Computed values

At the PBE+D3 level, orthorhombic lanthanum gallate (space group Pnma, no. 62) shows an effective isotropic shear modulus μ of 79.7 GPa, a tensile modulus (isotropic) of 206 GPa, an isotropic Poisson's ratio of 0.290, an elastic stiffness coefficient c$_{11}$ of 243 GPa, an elastic stiffness coefficient c$_{12}$ of 102 GPa and an elastic stiffness coefficient c$_{13}$ of 108 GPa.
Experiment gives Y2SiO5 (C2/c) a = 14.406, b = 6.728, c = 10.421 Å (diffraction, on the paper's own axes). At the BLYP level, X2-YSO (space group C2/c, no. 15) shows an a-axis lattice constant of 14.589 Å, a lattice constant b of 6.884 Å, a cell length c of 10.660 Å and an angle between the a and c axes of 121.89 degrees.